Computed values

C22H18N2O2S4 (P2_1/c, no. 14); PET-OMAD-S+D3(BJ) (machine-learned potential) (remark: doubtful: it relaxed to a cell whose proportions differ from the given one's by over 8%); volume: 10.4 Å³/atom; vs experiment: volume 11.51 Å³/atom (298 K, diffraction)
Rh2UGe2 (I4/mmm, no. 139); MACE-MPA-0 (machine-learned potential); volume: 17.7 Å³/atom